First-principles data

L12 Ir$_3$Nb, Ag$_\text{Nb}$, dopant: Ag, 25% by BEEF-vdW → N(E) within ~0.4 eV of E$_F$ 0.763 states/eV per atom
niobium cobalt silicide NbCoSi [R$\bar{3}$m, No. 166] by MACE-MPA-0 (machine-learned potential) → V/N 15.1 Å^3/atom
Zn$_4$Cd$_2$S$_2$TeSe$_3$ [Cm, No. 8] by DFT-r2SCAN → m$_e$* 0.13 mₑ
RuCuZn2 [R-3m], (11-20) surface, 13.4 Å film by r2SCAN+D3(BJ) → vacuum work function 4.17 eV
Bi2InS4I [C2/m], (010) surface, 9.8 Å film by DFT-HSE06 → EA 3.89 eV
TiZr$_3$S$_4$Se$_4$ [Cm, No. 8] by r2SCAN+D3(BJ)-ATM (remark: doubtful: it includes the strain energy of another functional's geometry) → mixing energy relative to ZrSSe and TiSSe in the P63mc structure 17.02 meV atom⁻¹
intermetallic Zr$_5$Fe$_4$Co [P4/mmm, No. 123], (1 1 0) surface, 6.6 Å thick layer by DFT-PBEsol → calculated band gap 0.00 eV
intermetallic Ti$_2$Pd$_3$Au$_4$ [C2/m, No. 12] by DFT-HSE06 → calculated band gap 0.00 eV
In$_3$N$_2$P [Imm2, No. 44], (1 0 0) surface, 7.4 Å thick layer by r2SCAN+D4 → EA 4.38 eV
intermetallic ScPtPdIn [F$\bar{4}$3m, No. 216], (1 1 0) surface, 9.2 Å thick layer by DFT-PBEsol (remark: doubtful) → N(E) within ~0.2 eV of E$_F$ 0.495 states/eV per atom
In3GaP4 [Pm], Ru substituting for Ga, 1 in 4 by DFT-HSE06 (remark: doubtful: the cell isn't fully relaxed) → calculated largest energy gap near the Fermi level 0.477 eV, calculated energy gap between occupied and unoccupied states 0.477 eV, net spin magnetic moment per cell 1 μB, largest atomic spin magnetic moment 0.483 μB [observed: In0.75Ga0.25P (P63mc): band gap 1.6 eV (nanostructure, 10 K, photoluminescence assigned to band-to-band emission)]
Zr2Ti2C3 [C2/m], (001) surface, 10.5 Å film by HSEsol (remark: doubtful: it includes the strain energy of another functional's geometry) → surface energy σ 2.34 J m⁻²
hafnium aluminum carbide HfAlC$_2$ [P4/mmm, No. 123], Zn$_\text{Al}$, site fraction 1/8 by MACE-MPA-0 (machine-learned potential) → substitution energy 1.87 eV
intermetallic CuPt$_7$Au [Imm2, No. 44] by DFT-PBEsol → N(E) within ~0.4 eV of E$_F$ 1.204 states/eV per atom, mixing energy relative to Pt$_8$Au and Cu$_8$Au in the Immm structure -33.27 meV atom⁻¹
CuSr$_2$O$_2$F$_2$ [Fmmm, No. 69] by PBEsol+DMFT (remark: doubtful: the run may have ended in a false, metastable or unconverged electronic or spin state) → maximum PM-phase persistent d-shell moment 0.228 μB, highest instantaneous on-site magnetic moment of the d electrons 0.773 μB, ratio of the quasiparticle effective mass to the band mass 1.929
niobium telluride Nb$_3$Te$_4$ [P6$_3$/m, No. 176] by DFT-r2SCAN → N(E) within ~0.4 eV of E$_F$ 0.409 states/eV per atom